{"compound": "CaMg7", "space_group": "P-6m2", "method": "PET-OMAD-S (machine-learned potential)", "volume [Å³/atom]": 24.4}
{"compound": "Rh₂NiCu₄", "space_group": "I4/mmm", "method": "SevenNet-0 (machine-learned potential)", "remark": "doubtful: it relaxed to a cell whose proportions differ from the given one's by over 8%", "volume [Å³/atom]": 14.1}
{"compound": "Sc₂HfN", "space_group": "Immm", "method": "BEEF-vdW", "volume [Å³/atom]": 18.1}
{"compound": "BeAl2Te3Se", "space_group": "P1", "system": "+3% uniaxial strain along [100]", "method": "DFT-PBEsol", "volume [Å³/atom]": 26.9}
{"compound": "YO₂", "space_group": "Amm2", "method": "MACE-MPA-0 (machine-learned potential)", "volume [Å³/atom]": 13.2, "lab value": "YO2 (P21/c): volume 17.16 Å³/atom (diffraction)"}
{"compound": "W₂Ru₃Ag₃", "space_group": "Amm2", "method": "optB86b-vdW", "volume [Å³/atom]": 15.3}
{"compound": "CaAl₂O₄", "space_group": "P2₁/m", "system": "under uniaxial strain of -1.2% in the [100] direction", "method": "PET-OMat-S (machine-learned potential)", "volume [Å³/atom]": 10.6, "lab value": "unstrained CaAl2O4 (P21/c): volume 12.73 Å³/atom (diffraction)"}
{"compound": "CsRbAg₂Te₂", "space_group": "P3̄m1", "method": "MS-PBEl", "volume [Å³/atom]": 37.5}
{"compound": "Pd₆In₃Tl₂Ga", "space_group": "Cmmm", "method": "SOGGA11", "volume [Å³/atom]": 18.4}
{"compound": "YNi₂Ga₂C", "space_group": "P4/mmm", "method": "vdW-DF-cx", "volume [Å³/atom]": 13.7}
{"compound": "HfTi3P2", "space_group": "I4mm", "method": "AM05", "volume [Å³/atom]": 15.0}
{"compound": "AlIn₃N₂PAs", "space_group": "P1", "method": "CHGNet 0.3.0 (machine-learned potential)", "volume [Å³/atom]": 19.8}
{"compound": "ZrNb3O6", "space_group": "R-3", "method": "DFT (r2SCAN)", "volume [Å³/atom]": 14.1}
{"compound": "ScBiS₃", "space_group": "R3c", "system": "under uniaxial strain of +0.8% in the [11̄00] direction", "method": "DFT-PBEsol", "volume [Å³/atom]": 23.3}
{"compound": "ScTaC2", "space_group": "R-3m", "method": "DFT (r2SCAN)", "volume [Å³/atom]": 11.7}
{"compound": "CsRbLi₂I₄", "space_group": "Imm2", "method": "vdW-DF", "volume [Å³/atom]": 42.4}
{"compound": "COTe", "space_group": "R3m", "method": "PET-OMat-S+D3(BJ) (machine-learned potential)", "volume [Å³/atom]": 26.5}
{"compound": "K₄Ca₂Cd₂Bi₃Sb", "space_group": "Fmm2", "method": "DFT (r2SCAN)", "volume [Å³/atom]": 36.0}
{"compound": "Ru₂Si", "space_group": "Fm3̄m", "method": "DFT-PBEsol", "volume [Å³/atom]": 14.4}
{"compound": "BaLuF₅", "space_group": "P4/mmm", "method": "DFT (r2SCAN)", "volume [Å³/atom]": 13.7}
{"compound": "In₄S₂Te₃Se", "space_group": "P1", "system": "biaxial ε∥ = -1%, (010) plane", "method": "DFT (r2SCAN)", "volume [Å³/atom]": 32.5}
{"compound": "Gd₂O₂Se", "space_group": "P3̄m1", "method": "MACE-MPA-0 (machine-learned potential)", "volume [Å³/atom]": 18.2, "lab value": "volume 17.81 Å³/atom (diffraction)"}
{"compound": "LaCO3F", "space_group": "P-62m", "method": "r2SCAN-L", "volume [Å³/atom]": 12.4}
{"compound": "Pd₅PtAg₂", "space_group": "P2/m", "method": "DFT (r2SCAN)", "volume [Å³/atom]": 15.4}